Pb3Sn2S5 in C2/m | DFT (PBEsol) | volume 24.8 Å³ per atom
GaInZn$_{3}$O$_{6}$ in R3m, rhombohedral, +2.4% biaxial strain in the (0001) plane | DFT (PBEsol) | volume 12.1 Å³ per atom
SrSnNbTiO6 in F-43m | DFT (PBE) | volume 12.8 Å³ per atom
RuCo2IrSi8 in Pmmm, at 12 GPa | DFT (PBEsol) | volume 12.9 Å³ per atom
GaInPSb in Pmm2, orthorhombic | DFT (PBE) | volume 28.1 Å³ per atom
SnPb$_{4}$Se$_{5}$ in I4/mmm, tetragonal, +2.4% biaxial strain in the (001) plane | DFT (PBE) | volume 31.2 Å³ per atom
wurtzite AlN in P6$_{3}$mc, hexagonal | DFT (PBEsol) | volume 10.5 Å³ per atom [measured: volume = 10.43 Å³/atom (diffraction)]
Pt$_{3}$SSe$_{5}$ in P3m1, trigonal, -0.5% uniaxial strain along [11-20] | PBE+D3(BJ) | volume 19.3 Å³ per atom